DFT results

rev-vdW-DF2 predicts that anatase TiO2 in #141 has a cell volume per atom of 11.5 Å3/atom. As measured, TiO2 (I41/amd) has a volume of 11.17 Å³/atom (diffraction). EAM (force field) gives TiTaAg2 in #123 (remark: doubtful: it relaxed to a cell whose proportions differ from the given one's by over 8%; without LO-TO splitting) a highest-frequency Γ mode without LO–TO splitting of 205 cm^-1. PBEsol predicts that La6AgIn in #187 (on the lattice of Eu6AgIn) has a mean nearest-neighbor separation of 3.311 Å and a mean distance d_avg of the 12 nearest atoms from the La site of 3.523 Å. r²SCAN+rVV10 predicts that ordered Ru2Si0.5Ge0.5 in #187 (remark: doubtful: it includes the strain energy of another functional's geometry) has an enthalpy of formation of -0.03 eV/atom. r2SCAN gives MgZnCd2O4 in #36 (-3.6% biaxial strain in the (010) plane, other dimensions held) a mean nearest-neighbor separation of 1.976 Å, a distance from oxygen to the closest atom in its first coordination shell of 1.902 Å and a first-shell O bond distance (max.) of 2.197 Å. PBEsol0 predicts that Ge13Si in R3m (+3% biaxial strain in the (10-10) plane, other dimensions held) has a computed minimum direct band gap of 0.701 eV. PET-MAD-S 1.6 (machine-learned potential) predicts that Na5LiSe6 in #189 has an enthalpy of formation of -0.98 eV/atom. LDA gives Mo3Co in #223 a D(E) averaged from about 0.2 eV below to about 0.2 eV above EF of 1.341 states/eV per atom, a degree of spin polarisation around EF of -16.45 % and a largest on-site spin moment of 0.572 μB. PBEsol predicts that CaIn2P2 in P63/mmc has a me* of 0.25 m_0. PBE predicts that Sr2InNbN4 in #12 has a computed minimum direct band gap of 1.007 eV. MACE-MPA-0+D3(BJ) (machine-learned potential) gives HgZnS2 in R3m a cell volume per atom of 22.6 Å3/atom. PBEsol gives MoGeSi in P4/mmm (-0.75% biaxial strain in the (001) plane) a cell volume per atom of 13.9 Å3/atom. PBE+U gives K3Na11Co2O9 in #143 a largest on-site spin moment of 2.650 μB. PBE0@PBE gives ordered Hf0.5Zr0.5O2 in #4 (+3.6% biaxial strain in the (010) plane, other dimensions held) a computed minimum direct band gap of 6.515 eV. CHGNet 0.3.0 (machine-learned potential) gives ZB InAs (+3.6% shear strain between [001] and [110]) a strain energy of 1.006 meV atom⁻¹ and a shear stress σs of 0.242 GPa. revPBE predicts that beta-Hg in #139 has a second-order elastic constant C44 of 1.04 GPa. PBEsol+U predicts that La2TiCoO6 in Fm-3m (at 8 GPa) has a D(E) averaged from about 0.2 eV below to about 0.2 eV above EF of 0.442 states/eV per atom, a degree of spin polarisation around EF of -100 % and a largest on-site spin moment of 2.695 μB. As measured, La2TiCoO6 (P21/c) at ambient pressure has an ordered moment of 2.88 μB (for Co, 1.5 K, neutron powder diffraction). PBE predicts that AuBe5-type ZrNi5 (-2.4% biaxial strain in the (111) plane, other dimensions held) has a D(E) averaged from about 0.2 eV below to about 0.2 eV above EF of 1.111 states/eV per atom, a degree of spin polarisation around EF of -17.27 %, a largest on-site spin moment of 0.214 μB, a strain energy of 21.30 meV atom⁻¹ and an average in-plane normal stress (+ tensile, − compressive) of -11.72 GPa. PBEsol predicts that SnSi2 in P3m1 has a cell volume per atom of 24.5 Å3/atom. TPSS gives Co2NiCu2 in #71 (remark: doubtful: it includes the strain energy of another functional's geometry) an enthalpy of formation of 0.10 eV/atom. PBE predicts that PbSrTi2O6 in #99 (remark: without LO-TO splitting) has a highest-frequency Γ mode without LO–TO splitting of 773 cm^-1. SevenNet-0 (machine-learned potential) gives Li2AgF4 in #65 an enthalpy of formation of -2.10 eV/atom. PW91 predicts that In2GaPSb2 in #156 has an enthalpy of formation of -0.15 eV/atom. LDA gives TiAs in F-43m a cell volume per atom of 22.4 Å3/atom.